{"compound": "Al3P2As", "space_group": "Imm2", "system": "+1.6% biaxial strain in the (001) plane, other dimensions held", "method": "r²SCAN+D3(BJ)", "calculated lowest direct band-gap energy E_dir [eV]": 1.995}
{"compound": "ordered Mg₀.₅Zn₀.₅Te", "space_group": "R3m, rhombohedral", "method": "hybrid DFT (HSE06)", "calculated lowest direct band-gap energy E_dir [eV]": 2.274}
{"compound": "silver zirconium chloride Ag₂ZrCl₆", "space_group": "R3̄, rhombohedral", "method": "vdW-DF3-opt1", "calculated lowest direct band-gap energy E_dir [eV]": 2.594}
{"compound": "SrY2F8", "space_group": "C2/m", "system": "-1% uniaxial strain along [001]", "method": "HLE16", "calculated lowest direct band-gap energy E_dir [eV]": 8.297}
{"compound": "magnesium molybdenum phosphide Mg₃MoP₄", "space_group": "Pmn2₁, orthorhombic", "method": "hybrid DFT (HSE06)", "calculated lowest direct band-gap energy E_dir [eV]": 1.440}
{"compound": "gamma-trisilicon tetranitride", "system": "+5.4% shear strain between [001] and [110]", "method": "HISS", "calculated lowest direct band-gap energy E_dir [eV]": 4.816, "experiment": "unstrained Si3N4 (cubic spinel, Fd-3m): band gap = 4.8 eV (powder, soft X-ray absorption and emission spectroscopy)"}
{"compound": "SrHN", "space_group": "Cmcm", "method": "hybrid DFT (HSE06)", "calculated lowest direct band-gap energy E_dir [eV]": 2.438}
{"compound": "In₅NP₃As", "space_group": "Imm2, orthorhombic", "method": "hybrid DFT (HSE06)", "calculated lowest direct band-gap energy E_dir [eV]": 0.519, "direction-averaged hole mass mh (harmonic mean) [m0]": 0.121}
{"compound": "Al6PAs4Sb", "space_group": "P3m1", "method": "HISS", "calculated lowest direct band-gap energy E_dir [eV]": 1.657, "direction-averaged hole mass mh (harmonic mean) [m0]": 0.292}
{"compound": "ordered ReS₁.₅Se₀.₅", "space_group": "Pm, monoclinic", "method": "HSE06+D3(BJ)", "remark": "doubtful", "calculated lowest direct band-gap energy E_dir [eV]": 1.198}
{"compound": "wurtzite zinc monoselenide", "system": "+2% biaxial strain in the (11-20) plane, other dimensions held", "method": "DFT (LDA)", "calculated lowest direct band-gap energy E_dir [eV]": 1.144, "experiment": "unstrained ZnSe (wurtzite, P63mc): band gap = 2.83 eV (300 K, direct)"}
{"compound": "CsRbGeCl₄", "space_group": "I4mm, tetragonal", "system": "+2% uniaxial strain along [110], other dimensions held", "method": "hybrid DFT (HSE06)", "calculated lowest direct band-gap energy E_dir [eV]": 2.384, "energy difference ΔE with respect to the unstrained lattice [meV per atom]": 1.271, "uniaxial normal stress (compression negative) [GPa]": 0.588}